r2SCAN ΔSCF on r2SCAN+rVV10 geometries predicts that an Al atom (in C4H10Al; bonded to 2 C, and to 3 N of the surface) of the adsorbed product of the step N-H* + AlEt3 → N-AlEt2* + C2H6 on β-Si3N4(0001) with 6.0 NH2 and 6.0 NH per nm² (coverage 0.67 per nm²) (remark: not checked against measurements; the product may have lower forms) has a ΔBE(Al 2p3/2) relative to Al bound to 3 C in TEAl vapor of -2.40 eV, an initial-state part of the Al 2p3/2 shift (relative to Al bonded to 3 C in gaseous AlEt3) of -1.05 eV and a final-state (screening) part of the Al 2p3/2 shift (relative to Al bonded to 3 C in gaseous AlEt3) of -1.35 eV. ωB97M-V/SMD//B3LYP-D4 with no outer waters gives [Ga(C$_6$H$_4$NO$_2$)(H$_2$O)$_4$]²⁺(aq) (octahedral, singlet, ligand bound by 1 carboxyl O and 1 ring N; ligand, in any protonation state: picolinate) a net atomic charge of gallium from intrinsic atomic orbitals of 1.36 e, an intrinsic atomic orbital charge on the picolinate ligand of -0.34 e, an IAO charge per coordinated H2O (avg.) of 0.25 e and an IAO charge on the most positive H of 0.457 e. r2SCAN predicts that Zr3O (P6322) has a lattice constant a of 5.651 Å and a unit cell dimension c of 5.196 Å. As measured, Zr3O (P6322) has a = 5.617, c = 5.185 Å (powder, doped, neutron diffraction). LAK on r2SCAN geometries predicts that a Zn atom (bonded to 4 O; 2.80 Å from the defect) at an O vacancy holding two H (charge +2; as one H on metal and a hydroxyl; the missing O was bonded to 3 In and 1 Zn; nearest metals Zn at 1.7 Å, In at 2.2 Å, In at 2.3 Å, In at 2.5 Å and Zn at 3.0 Å) in amorphous-phase InGaZnO$_4$ (remark: such values missed their lab check; a learned potential made the glass) has a ⁶⁷Zn NMR quadrupolar coupling parameter C_Q of 23.1 MHz. PBEsol gives the band of the symmetric Si-H stretch of SiH2 bonded to I and O (one mode per cell) at the reacting site before the step O-SiH2I* + H2O → O-SiH2(OH)* + HI (earlier: SiH2I2 binds at O-H and loses I as HI) on α-cristobalite SiO$_2$(101) slab bearing 4.9 single silanols (≡Si-OH) per square nanometer of surface (1.6 nm² cell) (remark: not checked against measurements; rough, from few k-points) an in-plane infrared intensity I$_x$ + I$_y$ per cell of 50 km/mol. RPBE//r2SCAN+rVV10 predicts that the reaction 1/2 O2(g) → O(surface) on O/Rh(100) with 10.5 O atoms nm⁻² adsorbed on the originally clean surface (1.15 nm² cell) (remark: r2SCAN+rVV10 missed its lab check; a rebuilt layer, which a real surface needn't reach) has an average reaction energy from zero to this coverage of -1.33 eV and an average ΔE of reaction over the coverage range from 7.0 per nm² to the present coverage of -0.82 eV. transition-state theory on optB88-vdW//r2SCAN+rVV10 gives (cyclopentadienyl)tris(dimethylamido)hafnium adsorbed on a full inhibitor layer of methanesulfonic acid (bound by MeSO3H → CH3SO3* + ½ H2; 5.7 per nm²) on clean Ru(0001) surface (1.57 nm² cell) (remark: not checked against measurements; with estimated vibrations) an activation energy for molecular desorption from the Arrhenius equation at 250 °C of 0.80 eV, a base-10 logarithm of the rate constant for desorption of the intact molecule in s⁻¹ at 150 °C of 9.5, a base-10 logarithm of the rate constant for desorption of the intact molecule in s⁻¹ at 250 °C of 11.4 and a base-10 logarithm of the rate constant for desorption of the intact molecule in s⁻¹ at 350 °C of 12.6. HSE06-D3//r2SCAN+rVV10 gives tricarbonyl(2,3-dimethylbutadiene)ruthenium adsorbed on amorphous Al2O3 with 7.2 OH per nm² (coverage 0.90 per nm², intact) (remark: not checked against measurements; one small patch, and a learned potential made the glass; the surface is metastable, as it has a lower form) an E$_{slab}$+ads − E$_{slab}$ − E$_{ads}$,free of -1.04 eV. LC-ωPBE-D3(BJ)/SMD//B3LYP-D4 gives the Si(NH$_2$)$_3$-N(SiH$_3$)$_2$ + H$_3$PO$_4$ reaction in water (Si–N bond breaking, silicon nitride cluster model) (3 further explicit waters, etchant at 1 mol/L, associative path) (remark: this method missed its lab check; probably overstates the barrier, as another protonated group would leave first; ωB97M-V's Si-N barriers are far below those from measured etch rates) a Gibbs free energy of activation ΔG‡ at 25 °C for the greatest climb from the reactants or any previously reached minimum of 66.2 kJ/mol and a log10 k (Eyring, per bond, k in s⁻¹, 25 °C, 1 M etchant) of 1.2. r2SCAN+rVV10 predicts that tetragonal (P42/nmc) Hf0.5Zr0.5O2 with Zn on 9.38% of the cation sites and compensating vacancies on 4.69% of the O sites (stress-free, one quasi-random Zr15Hf14Zn3O61 cell) (remark: this method missed its lab check; the tetragonal cell is distorted, and is tetragonal only on average) has a one third of the trace of the static dielectric tensor at fixed strain of 25.3, a smallest principal component of the clamped static dielectric tensor of 23.4, an intermediate principal static dielectric constant at constant strain of 24.8 and a largest principal static dielectric constant at fixed strain of 27.7. PBEsol gives antipolar orthorhombic (Pbca) HfO2 with Al on 12.5% of the cation sites, Ti on 6.25% of the cation sites and compensating vacancies on 3.12% of the O sites (stress-free, one quasi-random Hf26Al4Ti2O62 cell) (remark: not checked against measurements) a shortest cell edge in the pseudocubic setting of 4.943 Å, a second-longest pseudocubic lattice parameter of 5.002 Å and a largest pseudocubic lattice parameter of 5.150 Å. CCSD(T)//ωB97X-D3(BJ) gives the gas-phase reaction e + Zr(SH)$_4$ → Zr(SH)$_3$⁻ + SH (dissociative attachment, rearranged anion) (remark: not checked against measurements) a thermochemical reaction threshold ΔE(0 K) of 0.37 eV. B2GP-PLYP-D3(BJ)//ωB97X-D3(BJ) predicts that the reaction Si$_2$H$_5$(NiPr$_2$)(g) + e⁻ → NiPr$_2$(g) + Si$_2$H$_5$⁺(g) + 2e⁻ (parent molecule: (diisopropylamino)disilane) (remark: not checked against measurements) has a thermochemical reaction threshold ΔE(0 K) of 11.17 eV. B3LYP-D4/C-PCM with no outer waters predicts that aqueous C6H15NO3 (singlet, protonated at alcohol O ×3; ligand, in any protonation state: triethanolamine) has a highest normal-mode frequency (harmonic) of 3801 cm^-1. r2SCAN predicts that Pca2₁ Hf$_{0.5}$Zr$_{0.5}$O$_2$ with 3.12% Ca on cation sites, compensated by vacancies on 1.56% of O sites (stress-free, one quasi-random Zr16Hf15CaO63 cell, single domain, axis 1 the long one and 3 along the polarization as counted from fluorite) (remark: not checked against measurements) has a piezoelectric stress constant e33 of -1.21 C m⁻², a piezoelectric stress constant e31 of -1.55 C m⁻², a piezoelectric stress constant e32 of -1.60 C m⁻², a piezoelectric stress constant e15 of -0.25 C m⁻² and a piezoelectric stress constant e24 of 0.64 C m⁻². HSE06 predicts that Fe on Zr's site in monoclinic ZrO2 (P21/c) (charge +1, spin 5/2, about C1 symmetry, nucleus: O with 1 Fe at 1.96 Å and 3 Zr at 2.19 to 2.56 Å, 1.96 Å from the atom with the most spin) has an a$_{iso}$(¹⁷O) of -4.17 MHz, an axial component of the ¹⁷O hyperfine tensor, (A∥ − A$_{iso}$)/2 of 1.73 MHz, a C$_Q$(¹⁷O) of -4.32 MHz, a η$_Q$ of 0.14, an integrated spin magnetization in the atom's Voronoi volume of 0.027 electrons and a PAW-sphere s spin population of the atom of 0.002 electrons. transition-state theory on r2SCAN+rVV10 gives the reaction HfCl4 → HfCl3* + Cl* at a full inhibitor layer of 1,3-dimethylimidazol-2-ylidene (bound by IMe → C5H7N2* + ½ H2; 3.4 per nm²), less one molecule per cell, on clean W(110) surface (1.48 nm² cell, gas at 10 Pa) (remark: not checked against measurements; with estimated vibrations) a log10 of the site-normalised net rate (s⁻¹) at 150 °C, parallel reactions not considered of 4.2, a log10 of the site-normalised net rate (s⁻¹) at 250 °C, parallel reactions not considered of 4.1 and a log10 of the site-normalised net rate (s⁻¹) at 350 °C, parallel reactions not considered of 4.1. harmonic transition-state theory on r2SCAN+rVV10//rev-vdW-DF2 gives Cl atom transfer from adsorbed TiCl$_4$ to the Al-terminated Al$_3$Ti(110) surface, leaving TiCl$_3$* (remark: the same calculation in rev-vdW-DF2 missed its lab check on barriers; may include the slab's own magnetism) a log₁₀ of the forward rate constant k$_f$ (s⁻¹) at 200 °C of 8.0, a log₁₀ of the forward rate constant k$_f$ (s⁻¹) at 300 °C of 9.0, a log₁₀ of the forward rate constant k$_f$ (s⁻¹) at 400 °C of 9.6, a log10(k$_{rev}$/s⁻¹) at 300 °C, per site at unit coverages of 10.7 and a log10 of the fraction of gas-phase collisions with the surface that lead to reaction at 300 °C of 0.0. r2SCAN+rVV10 predicts that monoclinic HfO$_2$ (P21/c) alloyed with Sn at 12.5% of the metal sites (stress-free, one quasi-random Hf28Sn4O64 cell) has a crystal density of 9.825 g/cm³ and an effective phonon frequency of the polar modes of 343 cm^-1. rev-vdW-DF2 gives adsorbed MoO(C$_6$H$_6$) on Mo(111) a Bader charge on the adsorbate (net) of -1.30 e, a work function change upon adsorption at one adsorbate per 1.2 nm² of -0.24 eV and an ω$_{max}$ of the adsorbate (harmonic) of 3099 cm^-1. HSE06 predicts that interstitial Br in monoclinic HfO2 (P21/c) (in the lowest form on its migration path) (remark: a rival form or path lies close; not checked against measurements) has a ΔV$_{rel}$ (q = +1, E$_F$ = E$_V$) of 20.3 Å³ and a defect relaxation volume in charge state +1 at E$_F$ = E$_{CBM}$ of 20.3 Å³. PBEsol + dilute-defect thermodynamics predicts that orthorhombic CaSi (Cmcm) (0.2 at.% excess Si) (remark: the same calculation in r2SCAN missed its lab check on diffusion in compounds) has a c-axis effective activation energy for diffusion mediated by Ca vacancies at 300 °C, E$_f$ + E$_m$ of 1.77 eV, a c-axis effective activation energy for diffusion mediated by Si vacancies at 300 °C, E$_f$ + E$_m$ of 3.08 eV, an Arrhenius activation energy of D$_c$ for the Ca antisite-vacancy pair at 300 °C, including defect formation and migration of 8.49 eV, a Q$_{2V}$,eff (∥ c, 300 °C), E$_f$,2V + E$_m$,2V of 3.62 eV and an E$_a$,eff for Ca_i-mediated diffusion along [001] at 300 °C (formation + migration) of 5.62 eV. PBE0-D3(BJ)/SMD//B3LYP-D4 gives the aqueous cleavage of the Si-O bond of Si(CH3)3-OSiH3 (a cluster model of a low-k organosilicate) by H2PO4⁻ (3 further explicit waters, etchant at 1 mol/L, direct path with no adduct) (remark: this method missed its lab check) a Gibbs free energy of activation ΔG‡ at 25 °C for the greatest climb from the reactants or any previously reached minimum of 119.5 kJ/mol and a log10 k (Eyring, per bond, k in s⁻¹, 25 °C, 1 M etchant) of -8.1. HSE06 on r2SCAN+rVV10 geometries gives Ce:Hf$_{0.5}$Zr$_{0.5}$O$_2$ in the non-polar Pbcn phase, 6.25% Ce on cation sites (stress-free, one quasi-random Hf15Zr15Ce2O64 cell) (remark: not checked against measurements) an energy above the polar orthorhombic phase (Pca2_1) of 23.2 meV per formula unit. PBE0-D3(BJ)//ωB97X-D3(BJ) predicts that S⁻ formation via the gas-phase ion-pair process ScS + e → S⁻ + Sc⁺ + e (remark: not checked against measurements) has a thermochemical reaction threshold ΔE(0 K) of 9.26 eV. PBEsol predicts that monoclinic Hf$_{0.5}$Zr$_{0.5}$O$_2$, space group P21/c, with Al on 3.12% and Ta on 3.12% of cation sites (stress-free, one quasi-random Hf15Zr15AlTaO64 cell) (remark: not checked against measurements) has an energy above the polar orthorhombic phase (Pca2_1) of -57.9 meV per formula unit. PBEsol ΔSCF on r2SCAN+rVV10 geometries gives an F atom (bonded to 2 Al of the surface; one of 2 alike) of reacted XeF2 (split into Xe (with no bond to the surface) and 2 × F (on Al)) on clean (110)-oriented NiAl surface (coverage 1.08 per nm²) (remark: not checked against measurements; other products may be lower) a BE(F 1s) + Φ(adsorbate-free surface) − BE(F 1s, F bonded to Xe in XeF$_2$ gas) of -1.69 eV. HSE06 on r2SCAN geometries predicts that an O atom (bonded to 4 In; 2.82 Å from the defect) at interstitial H (charge +1; as a hydroxyl; nearest metals In at 2.5 Å, In at 2.7 Å, In at 2.7 Å, In at 2.9 Å and In at 3.0 Å) in indium gallium oxide (amorphous, 3 In per 1 Ga) (remark: such values missed their lab check; a learned potential made the glass; includes a lasting rearrangement of the glass) has a ¹⁷O QCC (C_Q) of 2.41 MHz. LAK on r2SCAN geometries predicts that an In atom (bonded to 5 O at 2.05 to 2.19 Å) in In-Ga-Zn oxide (amorphous, 4:1:1 metal atomic ratio) (defect-free, quenched sample 2) (remark: such values missed their lab check, which had only other elements; a learned potential made the glass; the sign means little, as η is near 1) has a ¹¹⁵In C_Q of 81 MHz. rev-vdW-DF2 predicts that Ru(cyclo[C(CHCH3)CHCHCHCH])(EtCp) adsorbed on Ru/Si-terminated CsCl-type RuSi(110) has a smallest bond length between Ru of the adsorbate and Si of the surface of 2.40 Å, a nearest-neighbor distance from adsorbate Ru to surface Ru of 2.91 Å, a smallest bond length between C of the adsorbate and Ru of the surface of 2.17 Å, a longest C-C bond length in the adsorbate of 1.52 Å, a longest ruthenium-carbon bond length in the adsorbate of 2.52 Å and a r(Ru–H) within the adsorbate of 1.74 Å. HSE06 on r2SCAN geometries gives an O atom (bonded to 4 In; 3.03 Å from the defect) at an O vacancy holding one H (charge -1; as H on metal; the missing O was bonded to 3 In; nearest metals In at 2.1 Å, In at 2.4 Å, In at 2.5 Å, In at 3.2 Å and In at 3.6 Å) in amorphous-phase In$_2$O$_3$ (remark: such values missed their lab check; a learned potential made the glass; it may ionize in a larger cell; metals trap two of the electrons, and in HSE06 such forms are almost never as stable as charge +1; includes a lasting rearrangement of the glass) a ¹⁷O QCC (C_Q) of -2.92 MHz. r2SCAN gives polar orthorhombic (Pca21) HfO$_2$ with Sc on 6.25% of the cation sites and Nb on 6.25% of the cation sites (stress-free, one quasi-random Hf28Sc2Nb2O64 cell) (remark: not checked against measurements) a direction-averaged optical permittivity of 4.83.